HSE06 predicts that the (02-21) surface of Sr7CaPt2O12 (R32) (ending in O (out of Sr2O2) over O and Sr, from the bulk band edges) has an E_vac − E_VBM of 5.25 eV. HSE06 predicts that a (001)-oriented surface of gallium orthovanadate (GaVO4) (C2/m) (terminated by 2 O, with GaO beneath, from the bulk band edges) has a conduction band minimum below the vacuum level of 4.38 eV. HSE06 gives interstitial nitrogen (N_i) diffusion in hexagonal lanthanum sesquioxide (triply negative) (remark: this method missed its lab check) a migration energy within the (0 0 1) plane of 1.00 eV. r2SCAN+rVV10 with HSE06 band edges predicts that As on S's site in Ge2S3 (Pnma) (site 4c at 0.03 0.25 0.4, in the growth that favours it most) has a formation energy at the VBM for charge state +1 of 0.36 eV and a formation energy at the VBM for charge state -1 of 1.72 eV. r2SCAN gives a neutral Sc vacancy in B2 ScZn (Pm-3m) (Sc-rich) a ΔE_f of 2.41 eV. r2SCAN predicts that 3C-SiC (F-43m) has an average volume per atom of 10.3 Å^3/atom. In the lab, it shows a volume of 10.35 Å³/atom (diffraction). r2SCAN+rVV10 with HSE06 band edges gives interstitial H in CsK2Sb (Fm-3m) (remark: further charges may be stable) an emission FWHM at room temperature for hole capture in charge state -1 of 0.42 eV. r2SCAN with HSE06 band edges gives Cl on S's site in CuScS2 (P3m1) (site 1a at 0 0 0.62) a trap level E_t − E_v (+1/0) of 1.86 eV and a trap depth E_c − E_t (+1/0) of 0.03 eV. HSE06 gives a lanthanum–indium defect pair (LaHf–InHf) in monoclinic hafnium(IV) oxide (remark: the host may rearrange around In_Hf–La_Hf(+1); a lower state of In_Hf–La_Hf(+1) may be missing; the host may rearrange around In_Hf–La_Hf(0)) a trap level E_t − E_v (+1/0) of 0.24 eV and a trap depth E_c − E_t (+1/0) of 5.44 eV. HSE06 predicts that the AgCuIn2Te4 (101) surface (I-4) (Ag-terminated, with Te beneath, from the bulk band edges) has a conduction band minimum below the vacuum level of 4.31 eV. r2SCAN+rVV10 predicts that SrFeB (P4/nmm) has a nearest-neighbour Fe–B distance of 1.99 Å and a nearest-neighbour Sr–Fe distance of 3.13 Å. r2SCAN predicts that the BaRhGe3 (100) surface (I4mm) (BaRhGe3-terminated, with BaRhGe3 beneath) has an E_vac − E_F of 3.52 eV. r2SCAN gives the Ca2Pd2Ga (001) surface (C2/c) (terminated by a half-occupied layer of Ga, with Ca beneath) an average surface energy of 1.07 J m-2 and a mean surface stress (f_xx + f_yy)/2 (tension positive) of 1.1 N/m. r2SCAN gives the MnGa3 (100) surface (P42/mnm) (Mn-terminated, with 2 Ga beneath) an E_vac − E_F of 4.36 eV. r2SCAN predicts that a neutral iridium vacancy (VIr) in Ir3Si (I4/mcm) (Wyckoff position 4a at (0, 0, 0.25), Ir-rich limit) has an E_f (unrelaxed) of 1.53 eV and a net moment change of 0.0 Bohr magnetons. HSE06 predicts that a (10-10)-oriented surface of barium rhenium hydride (BaReH9) (P63/mmc) (H-terminated, with 4 H, Re and 2 H beneath, from the bulk band edges) has an E_vac − E_VBM of 8.19 eV. r2SCAN gives the (101) surface of omeiite (OsAs2) (Pnnm) (ending in As over Os, from the bulk band edges) an E_vac − E_VBM of 5.03 eV. r2SCAN with HSE06 band edges gives a substitutional lanthanum impurity at the strontium site (LaSr) in SrMg2S3 (P-3m1) (Δμ at the growth limit of lowest defect ΔH_f) (remark: further charges may be stable) a formation energy (E_F = E_g/2) of -0.58 eV. r2SCAN with HSE06 band edges predicts that Li on Zn's site in ZnGeAsP (Cc) has a trap level E_t − E_v (0/-1) of 0.03 eV and a trap depth E_c − E_t (0/-1) of 1.58 eV. r2SCAN predicts that the ThCoSn (10-10) surface (P-62m) (terminated by a half-occupied layer of ThCoSn, with Sn beneath) has a surface energy per unit area of 1.32 J m-2. HSE06 predicts that the (10-12) surface of MoN2 (P-6m2) (ending in MoN over N, from the bulk band edges) has an E_vac − E_VBM of 4.15 eV. HSE06 predicts that the BaZnS2 (001) surface (Pnma) (S-terminated, with Ba beneath, from the bulk band edges) has an E_vac − E_VBM of 5.88 eV. r2SCAN gives a neutral gallium vacancy (VGa) in La3Ga5SnO14 (P321) (2d position, fractional coordinates 1/3, 2/3, 0.47, gallium-rich environment) an E_f (unrelaxed) of 9.76 eV and a net moment change of 1 Bohr magnetons. r2SCAN gives the PtGeSe (100) surface (Pca21) (GeSe-terminated, with Pt beneath, from the bulk band edges) a conduction band minimum below the vacuum level of 4.96 eV. r2SCAN+rVV10 gives Ba2SrPd (Immm) a repeat distance per layer in the bulk of 6.76 Å and a shortest interatomic distance between layers of 4.58 Å. r2SCAN+U gives a neutral manganese vacancy (VMn) in barium manganese tetrafluoride (BaMnF4) (Cmc21) (μ_Mn at the Mn-rich limit) a net moment change of 3 Bohr magnetons. HSE06 predicts that a substitutional chromium impurity at the magnesium site (CrMg) in magnesium silver antimonide (MgAgSb) (I-4c2) has a trap level E_t − E_v (0/-1) of 0.28 eV and a trap depth E_c − E_t (0/-1) of 0.02 eV. r2SCAN gives the PuPt (110) surface (Cmcm) (Pu-terminated, with Pt beneath) a perpendicular relaxation of the outermost plutonium atoms away from the slab's central plane of -0.14 Å. r2SCAN with HSE06 band edges predicts that a substitutional aluminum impurity at the magnesium site (AlMg) in rock-salt magnesium monosulfide (Fm-3m) (Δμ at the growth limit of lowest defect ΔH_f) (remark: further charges may be stable) has a formation energy at the VBM for charge state +1 of -1.84 eV and a formation energy at the VBM for charge state -1 of 5.34 eV. r2SCAN+rVV10 with HSE06 band edges gives a substitutional fluorine impurity at the selenium site (FSe) in Ba2InSbSe5 (Cmc21) (Wyck. 4a, frac. coords. 0 0.28 0.03) (remark: By its imaginary polar vibration the perfect crystal would distort at 0 K, and these numbers are for the undistorted form) a 0–0 transition energy for hole capture starting from charge state 0 of 1.24 eV, an E_rel (h⁺ capture at q = 0) of 0.93 eV, an average phonon energy for hole capture in charge state 0 of 14 meV, a lower bound to the Huang-Rhys S factor for hole capture at a centre in charge state 0 of 65.8 and a classical hole capture barrier (q = 0) of 0.03 eV. r2SCAN predicts that the La3In4Ge (110) surface (I4/mcm) (terminated by a half-occupied layer of In, with La beneath) has an E_vac − E_F of 3.33 eV. r2SCAN with HSE06 band edges predicts that F on S's site in Cu3SbS4 (Pmn21) (site 2a at 0 0.83 0.11, in the growth that favours it most) (remark: further charges may be stable) has a formation energy at the VBM for charge state -1 of 1.21 eV.